K2HI (space group Pnma) / r2SCAN+rVV10 / K–H nearest-neighbor distance: 2.69 Å / K–I nearest-neighbor distance: 3.49 Å
Ba2CoN2 (space group C2/m) / HSE06 / computed minimum vertical gap between the valence and conduction bands: 1.28 eV
MnOF (space group P41212) / r2SCAN+U / band gap pressure coefficient: 18.8 meV/GPa / computed change in band gap per unit volumetric strain: -3.17 eV / computed dE_g^dir/d ln V: -3.17 eV / d ln μ/d ln V of the magnetic moment μ: 0.23 / bulk modulus under hydrostatic loading: 169 GPa
GaHf2In4 (space group P4/mbm) / r2SCAN / real part of the dielectric function at 633 nm: 1.8 / optical dielectric constant (imaginary part, 633 nm): 21
pyrochlore Ca2O7Ru2 / r2SCAN / K/G: 1.77 / compressional wave velocity: 7.72 km/s / sound velocity v_T (shear mode): 4.39 km/s / average sound velocity: 4.88 km/s / θ_D: 633 K / minimum lattice thermal conductivity: 1.7 W/mK
La438 (space group I4/mmm) / r2SCAN+U / band gap pressure coefficient: 6.6 meV/GPa / computed change in band gap per unit volumetric strain: -0.92 eV / computed dE_g^dir/d ln V: -1.25 eV / d ln μ/d ln V of the magnetic moment μ: 0.18 / bulk modulus under hydrostatic loading: 140 GPa [experiment: bulk modulus = 134 GPa (synchrotron powder XRD in a diamond anvil cell)]
monoclinic Co2Na2O6Te / HSE06 / maximum absolute site-projected moment within Co spheres: 2.62 μ_B [experiment: ordered moment = 1.83 μB (for Co, 1.6 K, neutron powder diffraction)]
Ir6ScY5 (space group Cmmm) / r2SCAN / lightness (L*): 78 / a*: 6 / CIELAB yellow-blue coordinate b*: 26 / colour coordinate C* (CIELAB): 27
BiGaPt2 (space group P21/m) / HSE06 / computed band gap with SOC: 0.00 eV
C2MnSc (space group P63/mmc) / r2SCAN / lightness (L*): 71 / a*: -1 / CIELAB yellow-blue coordinate b*: -3 / colour coordinate C* (CIELAB): 3
AsC4Ti6 (space group Cmcm) / r2SCAN / real part of the dielectric function at 633 nm: 7.0 / optical dielectric constant (imaginary part, 633 nm): 18
Al2InMg5 (space group I4/mcm) / r2SCAN / mean atoms-in-molecules (AIM) basin volume for Mg: 8.9 Å3 / mean atoms-in-molecules (AIM) basin volume for In: 51.7 Å3 / mean atoms-in-molecules (AIM) basin volume for Al: 39.3 Å3
C9H16B9NO (space group P-1) / r2SCAN+rVV10 / O 2p orbital occupancy per atom: 4.5 / occupied O 2p band centre relative to the VBM: -5.12 eV / N 2p orbital occupancy per atom: 3.9 / occupied N 2p band centre relative to the VBM: -6.11 eV
Al2K2O9P2 (space group P-1) / r2SCAN shifted to the HSE06 gap / principal refractive index at 589 nm (29° from a): 1.52 / principal refractive index at 589 nm (axis inclined 46° to c): 1.52 / principal refractive index at 589 nm (axis inclined 44° to c): 1.53
Au2Ta2V (space group I4/mmm) / r2SCAN / bulk modulus B_0: 206 GPa
Ca7N2Tl3 (space group Cmmm) / r2SCAN / Ca–N nearest-neighbor distance: 2.32 Å / shortest Tl–Tl bond length: 3.27 Å / Ca–Tl nearest-neighbor distance: 3.41 Å
H6KRuY (space group F-43m), Mössbauer signal from 99Ru nuclei / r2SCAN / Ru IS vs. Ru metal: -0.13 mm/s / Mössbauer quadrupole coupling of ruthenium: 0.00 mm/s
EuAl2CmO6 (space group Imm2) / r2SCAN / computed energy band gap: 0.00 eV
C4Fe5Mn5 (space group P1) / r2SCAN / net magnetization: 1.75 μB/atom
C11H19NO6 (space group P-1) / r2SCAN+rVV10 / E_form: -0.50 eV per atom
BCoH2O6P (space group P3121) / r2SCAN+U / mean atoms-in-molecules (AIM) basin volume for Co: 9.5 Å3 / mean atoms-in-molecules (AIM) basin volume for H: 2.0 Å3 / mean atoms-in-molecules (AIM) basin volume for B: 1.2 Å3 / mean atoms-in-molecules (AIM) basin volume for P: 2.8 Å3 / mean atoms-in-molecules (AIM) basin volume for O: 14.2 Å3
NaAgZrCl6 (space group P-31c) / r2SCAN+rVV10 / electron DOS mass m_de: 11 m₀ / electron effective density of states (Nc) at 300 K: 9.6e+20 cm^-3 / energy of the next conduction band above the lowest one: 0.00 eV / m_h*: 16 m₀ / valence band DOS mass: 20 m₀ / effective DOS N_v (T = 300 K): 2.3e+21 cm^-3
FeIn4Rh5 (space group P4/mmm) / r2SCAN / Fe-3d N(E_F) per eV per Fe atom: 0.43 / Rh-4d N(E_F) per eV per Rh atom: 0.40 / In-5s N(E_F) per eV per In atom: 0.020 / In-5p N(E_F) per eV per In atom: 0.17
BiGa5Zn (space group P4/mmm) / r2SCAN / ρλ along the worst axis: 9.68 ×10⁻¹⁶ Ω m²